{"formula": "La2Ir3PdSi4", "sg": "P-4m2, no. 115", "case": "neutral Vac(Si) (site 1 of 3), supercell size: 30 atoms", "xc": "DFT (r2SCAN)", "mean outward shift of the defect site's first shell of neighbours [Å]": -0.018, "largest shift of a host atom [Å]": 0.039}
{"formula": "SrLa4Ag5 (110)", "sg": "P4/mmm, no. 123", "case": "5.3 Å slab", "xc": "AM05", "density of states within about 0.2 eV of the Fermi level [states/eV per atom]": 1.346}
{"formula": "CaPtSiGe2", "sg": "I4mm, no. 107", "case": "Cd(Ca), 1 in every 5 substituted", "xc": "DFT (r2SCAN)", "lattice constant a [Å]": 4.314, "lattice constant c [Å]": 10.17, "mean distance from the doped site to its 18 nearest neighbours [Å]": 3.374, "change in volume per atom [%]": -0.340}
{"formula": "NiAgCu2", "sg": "P4/mmm", "case": "neutral Ni-on-Cu antisite, 32-atom cell", "xc": "DFT-PBEsol", "density of states within about 0.4 eV of the Fermi level [states/eV per atom]": 0.805}
{"formula": "KLiTiCrSe4", "sg": "P2/m, no. 10", "xc": "DFT (r2SCAN)", "lattice constant a [Å]": 6.601, "lattice constant b [Å]": 3.800, "lattice constant c [Å]": 7.304, "density [g/cm³]": 4.389, "mean distance to the nearest neighbour [Å]": 2.683, "mean distance from K to its 6 nearest neighbours [Å]": 3.074}
{"formula": "Cs2Sr2AsSb", "sg": "P4mm", "case": "neutral Sr-on-Cs antisite (14-fold site), 24-atom cell", "xc": "DFT-PBEsol", "remark": "doubtful", "net spin moment of the cell [μB]": 0.099, "largest spin moment on one atom [μB]": 0.010}
{"formula": "half-Heusler HfIrAs", "xc": "DFT (r2SCAN)", "lattice constant a [Å]": 6.092, "density [g/cm³]": 13.09, "mean distance to the nearest neighbour [Å]": 2.638, "mean distance from Ir to its 8 nearest neighbours [Å]": 2.638}
{"formula": "Ag5Cu2", "sg": "I4/mmm, no. 139", "xc": "vdW-DF-cx", "density of states within about 0.4 eV of the Fermi level [states/eV per atom]": 0.274}
{"formula": "Y3Fe4Ga4 (001)", "sg": "I-43m, no. 217", "case": "10.9 Å slab", "xc": "HSE12", "calculated band gap [eV]": 0.00}
{"formula": "Ta4MoSi3C8", "sg": "P3m1", "case": "neutral C vacancy (site 1 of 8), 48-atom cell", "xc": "r2SCAN+SOC", "density of states within about 0.4 eV of the Fermi level [states/eV per atom]": 0.431}
{"formula": "Li2AuSn2 (001)", "sg": "I4_1/amd, no. 141", "case": "19.6 Å slab", "xc": "PBEsol+D3", "work function [eV]": 3.79}
{"formula": "SnSb2Te4", "sg": "R-3m, no. 166", "case": "Ru(Sb), 1 in every 8 substituted", "xc": "rVV10", "substitution energy [eV]": 0.93}
{"formula": "Ti3Cu2O", "sg": "P4_132, no. 213", "case": "Mn(Cu), 1 in every 8 substituted", "xc": "DFT (r2SCAN)", "remark": "doubtful: the cells may be in different spin or electronic states, so their differences needn't come from the stated change", "density of states within about 0.4 eV of the Fermi level [states/eV per atom]": 0.771}
{"formula": "Mg3RhAg2", "sg": "P4/mmm, no. 123", "case": "Au(Mg) (13-fold site), 1 in every 12 substituted", "xc": "hybrid DFT (HSE06)", "density of states within about 0.4 eV of the Fermi level [states/eV per atom]": 0.261}
{"formula": "GaAl2N3 (100)", "sg": "C2/m, no. 12", "case": "6.2 Å slab", "xc": "HSEsol", "calculated smallest direct gap [eV]": 2.812, "lab value": "GaAl2N3 (alloy, P63mc): band gap 4.87 eV (film, optical transmittance and reflectance)"}
{"formula": "alpha-cristobalite GeO2", "sg": "P41212", "case": "Sn substituting for Ge, 1 in 8", "xc": "r2SCAN+rVV10", "calculated widest gap near the Fermi level [eV]": 3.725, "calculated gap between filled and empty levels [eV]": 3.725, "lab value": "undoped GeO2 (amorphous): optical gap 5.63 eV"}
{"formula": "IrCo4Pt (10-10)", "sg": "P-3m1, no. 164", "case": "11.3 Å slab", "xc": "DFT-PBEsol", "surface energy [J/m²]": 2.62}
{"formula": "Pt4CuSn", "sg": "C2/m", "case": "(010) surface, 9.4 Å film", "xc": "DFT (r2SCAN)", "mean distance to the nearest neighbour [Å]": 2.670, "distance between the film's outermost nuclei [Å]": 7.647, "shortest distance between two atoms [Å]": 2.633}
{"formula": "Ca3Ga2P4", "sg": "C2/c, no. 15", "xc": "HISS", "calculated widest gap near the Fermi level [eV]": 2.012, "calculated gap between filled and empty levels [eV]": 2.012}
{"formula": "Ba2PrSbO6", "sg": "R-3", "case": "(10-10) surface, 3.5 Å film", "xc": "DFT (r2SCAN)", "remark": "doubtful: the result may have an error that comes from the set-up or the analysis", "largest spin moment on one atom [μB]": 1.786}
{"formula": "Ga4BP4Sb (11-20)", "sg": "R3m, no. 160", "case": "7.6 Å slab", "xc": "HISS", "calculated smallest direct gap [eV]": 1.445}
{"formula": "Zr2Co2Sn", "sg": "P4/mbm", "case": "(100) surface, 7.1 Å film", "xc": "hybrid DFT (HSE06)", "calculated band gap [eV]": 0.00}
{"formula": "Mg2Ga5", "sg": "I4/mmm", "case": "Cu substituting for Mg, 1 in 12", "xc": "hybrid DFT (HSE06)", "density of states within about 0.4 eV of the Fermi level [states/eV per atom]": 0.223}
{"formula": "CaMgBi", "sg": "I4/mmm", "xc": "DFT (LDA)", "density of states within about 0.2 eV of the Fermi level [states/eV per atom]": 0.237}